Simulation summary

When B2 CoFe is calculated with SCAN, the mean atomic volume is 11.2 A^3/atom. In experiments on CoFe (Pm-3m), the volume is 11.66 Å³/atom (diffraction).

When PdCuMg2 (P4/mmm) is calculated with PBEsol, the C44 is 64.34 GPa, the Voigt-Reuss-Hill Poisson ratio ν_VRH is 0.333, the vL (polycrystal) is 4.796 km/s, the transverse elastic wave velocity in the polycrystal is 2.400 km/s and the θD from elastic constants is 322.6 K.

We ran PBEsol on MgCd3STe3 (Amm2) (on the lattice of MgZn3STe3) and found that its lowest zone-center optical phonon frequency (negative if imaginary) is -36.27 cm-1.

We ran PBEsol on Ca4P2O (I4/mmm) and found that its mean atomic volume is 21.2 A^3/atom.

We ran r2SCAN on L12 TaRh3 (Pm-3m) (-2.4% uniaxial strain along [110]) and found that its theoretical density is 14.27 g cm⁻³, its mean NN distance is 2.667 Å, its shortest Rh nearest-neighbour distance is 2.667 Å, its distance from Rh to its farthest first-shell neighbor is 2.737 Å and its average Poisson strain is 0.589 %.

We ran r2SCAN on Rb2BaThS4 (P2/m) (on the lattice of Rb2BaThSe4) and found that its lowest zone-center optical phonon frequency (negative if imaginary) is 26.04 cm-1, its one-third of the trace of the high-frequency dielectric tensor is 3.886 and its orientationally averaged refractive index in the long-wavelength limit is 1.971.

When Ti4Ta4SeS3 (I4mm) is calculated with LDA (remark: doubtful: it includes the strain energy of another functional's geometry), the formation energy is -0.97 eV per atom.

When Y2CuZnAs2O2 (P-4m2) (+0.8% biaxial strain in the (110) plane) is calculated with r2SCAN, the ε⊥ (normal to the (110) plane) is -0.522 %.

When TiAgAu (I4mm) is calculated with r2SCAN, the near-Fermi-level density of states (DOS, window half-width ≈ 0.2 eV) is 0.461 states/eV per atom, the mean Fermi speed is 3.538 10⁵ m/s, the spin polarization near EF is 40.87 % and the maximum local spin moment is 0.480 μ_B.

We ran SevenNet-0 (machine-learned potential) on TiTa2C3 (Immm) and found that its lowest zone-center optical phonon frequency (negative if imaginary) is 83.73 cm-1.

We ran PET-MAD-S 1.6 (machine-learned potential) on V2Al (Cmcm) (+2% biaxial strain in the (010) plane) and found that its mean atomic volume is 14.0 A^3/atom.

When ScInS2 (P63/mmc) (-4.5% biaxial strain in the (0001) plane, other dimensions held) is calculated with HSE06, the strain energy is 38.11 meV/atom and the average of the two in-plane principal stresses (tension taken as positive) is -6.586 GPa.

When In4AlSb3P2 (Cm) (+0.5% biaxial strain in the (001) plane) is calculated with r2SCAN, the cell length a is 22.83 Å, the b-axis length is 4.423 Å, the lattice constant c is 6.177 Å, the theoretical density is 5.048 g cm⁻³, the mean NN distance is 2.586 Å and the shortest Al nearest-neighbour distance is 2.373 Å.

When Sc5FeS6 (P-31m) is calculated with PBEsol (remark: not the ground state), the incompressibility is 105 GPa.

When CuAg (P6/mmm) (on the lattice of CuIn) is calculated with PBEsol (remark: without LO-TO splitting), the maximum zone-center phonon frequency (no LO-TO splitting) is 192 cm-1.

When Al5P2As3 (Imm2) is calculated with PBEsol, the lowest zone-center optical phonon frequency (negative if imaginary) is 76.57 cm-1, the one-third of the trace of the high-frequency dielectric tensor is 9.018, the Tr(κL)/3 at 300 K is 37.55 W m-1 K-1, the orientation-averaged phonon thermal conductivity at 300 K for isotopically pure material is 37.55 W m-1 K-1 and the orientationally averaged refractive index in the long-wavelength limit is 3.003.